First-principles data

[TPSS] ZrGeO4 (Cmmm), -2.25% biaxial strain in the (010) plane: volume = 11.0 Å³/atom; vs measured: unstrained ZrGeO4 (I41/a): volume = 10.41 Å³/atom (diffraction)
[PBEsol] Zn3HgW2O8 (P1): volume = 13.8 Å³/atom
[PBEsol] VMn3In2C2 (P3m1): volume = 12.4 Å³/atom
[r2SCAN+SOC] CGe2Si5 (R3m): volume = 18.3 Å³/atom
[LDA] BaSrCu (I4mm): volume = 32.9 Å³/atom
[r2SCAN+D3(BJ)] Rb2NaCaF6 (Fm-3m), at 6 GPa: volume = 15.2 Å³/atom
[HSE06] L12 NbRh3, -1.5% biaxial strain in the (110) plane: volume = 13.9 Å³/atom; vs measured: unstrained NbRh3 (Pm-3m): volume = 14.43 Å³/atom (diffraction)
[LDA] Na2Li2HfO4 (C2/m): volume = 11.4 Å³/atom
[PET-MAD-S 1.6 (machine-learned potential)] ordered Cd0.5Zn0.5Se0.5Te0.5 (Pmm2), +2% biaxial strain in the (001) plane: volume = 29.1 Å³/atom
[PET-OMat-S+D3(BJ) (machine-learned potential)] B7N5P2 (I-4m2), at 10 GPa: volume = 7.0 Å³/atom
[r2SCAN] ordered Sn0.25Ge0.75O2 (P2/m): volume = 10.0 Å³/atom
[PBEsol] Hf3TaN4 (Pmm2): volume = 11.1 Å³/atom
[MS0] AgBC4P4 (P-43m): volume = 27.5 Å³/atom
[r2SCAN] ordered Zr0.5Ti0.5S2 (Imma): volume = 21.8 Å³/atom
[PBEsol] CaAu2GeS2Se2 (C2): volume = 24.1 Å³/atom
[r2SCAN] Sc2HfSe4 (Cmmm): volume = 22.5 Å³/atom
[SCAN] AlB2-type VB2 (P6/mmm): volume = 7.7 Å³/atom; vs measured: volume = 7.93 Å³/atom (295 K, diffraction)
[AM05] Rb4AuCl3 (Pm-3m): volume = 38.6 Å³/atom
[PET-OMat-S (machine-learned potential)] Ag2HgGeTe4 (I-42m): volume = 33.3 Å³/atom
[PET-OMat-S (machine-learned potential)] NiAu2AgIn (P3m1): volume = 18.9 Å³/atom
[rigid-ion Morse (force field)] ordered Ba0.2Sr0.8O (C2/m): volume = 17.7 Å³/atom
[PET-OMat-S (machine-learned potential)] PdNi2Ga (P4/mmm), -1.6% biaxial strain in the (110) plane: volume = 12.5 Å³/atom
[mBEEF] ordered GaP0.8Sb0.2 (Imm2), +0.5% biaxial strain in the (100) plane: volume = 22.1 Å³/atom
[BEEF-vdW] t-HfO2: volume = 11.4 Å³/atom; vs measured: HfO2 (P21/c): volume = 11.53 Å³/atom (diffraction)
[r2SCAN+D3(BJ)] RbSnInBr4Cl2 (C2), -2.4% biaxial strain in the (001) plane: volume = 35.8 Å³/atom
[PBEsol] Ca2InO3Cl (P4/nmm): volume = 15.9 Å³/atom
[PET-OMat-S (machine-learned potential)] RuRh (I41/amd): volume = 13.9 Å³/atom
[PET-OMat-S (machine-learned potential)] defect chalcopyrite CdAl2Se4 (I-4): volume = 26.8 Å³/atom; vs measured: volume = 25.20 Å³/atom (diffraction)
[SevenNet-0 (machine-learned potential)] BeHgGeTe4 (I-4): volume = 31.1 Å³/atom
[PBEsol+D3(BJ)] AgInTe2 (R3m): volume = 31.8 Å³/atom; vs measured: AgInTe2 (I-42d): volume = 33.02 Å³/atom (diffraction)
[r2SCAN+D3(BJ)] AlBAs2 (R3m), at 5 GPa: volume = 17.1 Å³/atom
[PET-MAD-S 1.6 (machine-learned potential)] PbGe9Si2 (P3m1): volume = 23.8 Å³/atom